Simulation summary

## Cd$_3$SrCs$_4$F$_{12}$ [#229]
r²SCAN results
E$_{form}$: -2.96 eV atom⁻¹

## Tb6FeBi2 [P-62m]
r2SCAN+rVV10 results
bulk modulus B$_0$: 60 GPa

## C$_{14}$H$_{18}$O$_4$ [#4]
r2SCAN+rVV10 results
conduction-band effective mass: 5.00 m₀

## In$_2$AuPt$_2$ [#127]
r²SCAN results
volume per atom: 18.6 Å³ per atom

## MgCo2Ge2 [I4/mmm]
r²SCAN results
average Bader volume per Mg atom: 6.3 Å^3
average Bader volume per Co atom: 14.0 Å^3
average Bader volume per Ge atom: 19.6 Å^3

## Sn$_2$SrTe$_4$ [#63]
r2SCAN+rVV10 results
ε$_2$^inter(3 eV): 18
ε$_2$^inter(5 eV): 6.6

## InMnNa$_2$Se$_4$ [#10]
r²SCAN results
μ$_{0M}$: 0.26 T
spin polarization at the Fermi level: 100 %

## Ba$_3$Te$_2$ [#166]
r2SCAN+rVV10 results
unscreened plasma frequency: 0.75 eV
Fermi velocity v$_F$ (rms): 1.75 ×10⁵ m/s
ρλ: 176 ×10⁻¹⁶ Ω m²
ħω_p,min: 0.62 eV
largest principal value of ω$_p$: 0.81 eV
product of resistivity and electron mean free path along the most favourable axis: 141 ×10⁻¹⁶ Ω m²

## TiAg$_3$KS$_4$ [#215]
r²SCAN results
r2SCAN-calculated gap in the absence of spin-orbit effects: 1.80 eV

## Ag2AuBi [Cmcm]
r²SCAN results
density of electronic states at ε$_F$: 0.28 per eV per atom

## Sc3Al [P63/mmc]
r²SCAN results
Re ε$_r$ at 633 nm wavelength: -3.8
imaginary part of the dielectric constant at a wavelength of 633 nm: 18

## RuCo$_5$ [#8]
r²SCAN results
d$_{NN}$(Co–Co): 2.41 angstrom
shortest Co–Ru distance: 2.51 angstrom

## Ga2BiP [I-42d]
r2SCAN+rVV10 results
∂E$_g$/∂p: 123 meV/GPa
theoretical band-gap deformation potential dE_g/d ln V: -7.82 eV
theoretical hydrostatic deformation potential of the lowest direct gap (dE/d ln V): -7.82 eV
bulk modulus (K): 63.5 GPa

## Na2YHgF8 [P-1]
r²SCAN results
magnetic moment per atom: 0.00 Bohr magnetons per atom

## RuMn [#221]
r²SCAN results
rigidity modulus: 114 GPa
Young's modulus: 288 GPa
transverse contraction ratio: 0.27
mass density: 9.66 g/cm³
bulk modulus (K): 206 GPa
universal anisotropy factor A$_U$: 0.75

## ZnPtCoHf [#216]
r²SCAN results
small-sphere absorption in water over the 400–700 nm range: 14 μm²/μm³
small-sphere absorption in water over the 700–1350 nm range: 5.6 μm²/μm³

## Ag$_3$AsF$_6$Br$_2$ [#12]
r²SCAN results
EFG tensor eigenvalue V$_{zz}$ for As: -0.98 ×10²¹ V/m²
As quadrupolar asymmetry parameter η$_Q$: 0.71
As NQCC (absolute value): 7.37 MHz
maximum arsenic nuclear quadrupole resonance (NQR) frequency: 3.98 MHz
EFG tensor eigenvalue V$_{zz}$ for Br: 15.5 ×10²¹ V/m²
Br quadrupolar asymmetry parameter η$_Q$: 0.32

## fcc Y [Fm-3m]
r²SCAN results
volume per atom: 33.2 Å³ per atom
expt.: Y (P63/mmc): volume 33.79 Å³/atom (diffraction)

## Y3Zr3NiTe2 [P-62m]
r²SCAN results
EFG tensor eigenvalue V$_{zz}$ for Y: -6.88 ×10²¹ V/m²
Y quadrupolar asymmetry parameter η$_Q$: 0.70
EFG tensor eigenvalue V$_{zz}$ for Zr: -5.73 ×10²¹ V/m²
Zr quadrupolar asymmetry parameter η$_Q$: 0.42
Zr NQCC (absolute value): 24.4 MHz
maximum zirconium nuclear quadrupole resonance (NQR) frequency: 7.08 MHz

## Ag$_3$F$_2$ [#139]
r²SCAN results
EFG tensor eigenvalue V$_{zz}$ for F: 0.99 ×10²¹ V/m²
F quadrupolar asymmetry parameter η$_Q$: 0.00

## Sr2VN3 [Cmcm]
r²SCAN results
44 component of the elastic stiffness tensor in Voigt notation: 60.3 GPa
55 component of the elastic stiffness tensor in Voigt notation: 45.9 GPa
66 component of the elastic stiffness tensor in Voigt notation: 25.4 GPa

## UNa$_2$Br$_6$ [#164]
r2SCAN+U results
average Bader volume per Na atom: 9.8 Å^3
average Bader volume per U atom: 20.3 Å^3
average Bader volume per Br atom: 42.3 Å^3

## IrAs3O9 [P-1]
r²SCAN results
theoretical SOC-corrected minimum direct gap: 1.32 eV

## ZnTbCsS$_3$ [#63]
r2SCAN+rVV10 results
density of states effective mass for electrons: 0.87 m₀
effective density of states in the conduction band at 300 K: 2.1e+19 per cm³
ΔE to next CB: 0.28 eV
hole effective mass m$_p$*: 0.93 m₀
hole density-of-states effective mass: 1.6 m₀
valence-band effective DOS at 300 K: 5.3e+19 per cm³